First-principles data

SCAN run on ordered GaP0.2As0.8 (I-4m2, tetragonal), +1.6% biaxial (001) strain at constant perpendicular cell length finished: calculated smallest direct gap = 0.590 eV; vs experiment: unstrained GaP0.2As0.8 (alloy, F-43m): band gap = 1.62 eV (300 K)